Simulation summary

Crystal	Space group	Case	Functional	Remark	Valence band maximum below the vacuum level [eV]	measured
Mg2ZnS3	P-3m1	(11-20) surface, 5.4 Å film	PBE+D3	-	4.59	-
AlGaInSb₃(11-20) surface	P3m1	6.6 Å slab	DFT-HSE06	-	5.10	-
4H-Ge(0001) surface	-	H-capped slab of thickness 6.7 Å	DFT-PBE	-	4.67	-
H₄MgCdO₄	C2/m	2D sheet, 1-layer slab	r²SCAN+D4	-	4.41	-
Ba3Cd2As4	C2/m	(010) surface, 4.7 Å film	RPBE	-	2.28	-
WMo₃Te₈	-	2D sheet	DFT-HSE06	doubtful: the step to a band edge, which was taken from another method's bands, may not hold here	5.16	-
NaRbClI(110) surface	P4mm	6.5 Å slab	HSE06@PBE	-	6.62	-
ZrHf₂S₆	C2/m	2D sheet, 2 ML	DFT-PBE	-	6.44	-
Ge₂SSe	Pmc2₁	2D sheet, 4 ML	DFT (LDA)	doubtful	4.65	Ge2SSe (alloy, Pnma): ionisation energy = 5.6 eV (XPS)
Ruddlesden-Popper PbBa₂O₄(001) surface	I4/mmm	13.3 Å slab	optB88-vdW	-	3.70	-
GaAlP2	R3m	(11-20) surface, 5.8 Å film	PW91	-	5.60	-
CaBa₂B₂O₆(100) surface	C2/m	8.4 Å slab	DFT-PBEsol	-	4.05	-
Ca2PbO4	Pbam	(010) surface, 5.0 Å film	DFT-PBE	-	5.05	-
Si(001) surface	C2/m	H-capped slab of thickness 11.1 Å	DFT-r2SCAN	-	5.15	-
zinc-blende GaN(110) surface	-	8.0 Å slab	DFT-PBEsol	-	5.80	GaN (P63mc): ionisation energy = 7.5 eV (p-type; sum of electron affinity and band gap)
GaInSe₂	C2/m	2D sheet, 3 ML	HSE06@PBE	-	5.66	-
GaInO₃(0001) surface	R-3	18.8 Å slab	DFT-PBE	-	6.17	-
In₂Sc₃N₅(110) surface	C2/m	9.1 Å slab	PBE0+D3(BJ)	-	4.87	-
MgS	-	thin (001)-oriented layer, slab thickness of about 10 Å	DFT-PBE	-	5.60	-
SnF₂(001) surface	P4₁2₁2	6.3 Å slab	DFT (LDA)	-	5.57	-
HfSSe	P3m1	sheet, 2 layers	DFT (LDA)	doubtful	5.85	-
AlIn₂As₃(100) surface	I-4m2	4.2 Å slab	DFT (LDA)	-	5.39	-
α-HfNBr	-	2D sheet, 3 ML	optB88-vdW	-	6.45	-
AlInMgO₄(11-20) surface	R3m	5.0 Å slab	DFT-PBE	-	5.60	-